When H substituting for O (site 4 of 4) in NaFeSO4F (P-1) (1 in 16) is calculated with r²SCAN+rVV10, the net spin magnetic moment per cell is 1 Bohr magnetons and the maximum local spin moment is 3.489 Bohr magnetons. When SrRuSn3 (I4mm) is calculated with optB86b-vdW, the density of states N(E) averaged over approximately E$_F$ ± 0.2 eV is 0.726 states/eV per atom. We ran PBEsol on the Ru1 Y1 Zn2(1 0 0) surface (No. 139) (t$_{film}$ = 8.0 Å) and found that its γ$_{surf}$ is 1.47 J m⁻². We ran r2SCAN on a germanium-for-arsenic substitution (next to 2 Bi and 4 Sb) in As2 Bi1 Sb1 (No. 6) (1-in-16 replacement) and found that its lattice parameter along the a axis is 4.519 angstrom, its lattice constant b is 4.096 angstrom, its lattice constant c is 6.121 angstrom, its mean distance between the dopant and its 6 nearest neighbours is 3.023 angstrom and its relative change in mean atomic volume is 0.542 %. We ran vdW-DF3-opt2 on Bi substituting for Cd in CdHg2ZnS4 (P3m1) (1 in 4) (remark: doubtful: it includes the strain energy of another functional's geometry) and found that its substitutional energy is 1.86 eV. When O8 Sn3 Zr1 (No. 71) is calculated with evGW0@r²SCAN, the theoretical VBM–CBM gap is 3.91 eV. When a neutral gallium vacancy defect (14-fold site) in Co5 Ga6 Mn1 (No. 71) (24-atom host supercell) is calculated with r2SCAN (remark: doubtful), the density of states N(E) averaged over approximately E$_F$ ± 0.4 eV is 0.478 states/eV per atom, the spin polarisation in the vicinity of the Fermi level is -0.83 %, the net spin magnetic moment per cell is 9.939 Bohr magnetons and the maximum local spin moment is 3.627 Bohr magnetons. When B1 AlN is calculated with HSE06, the lattice parameter along the a axis is 4.030 angstrom. Experimentally, it has a = 4.045 Å (powder).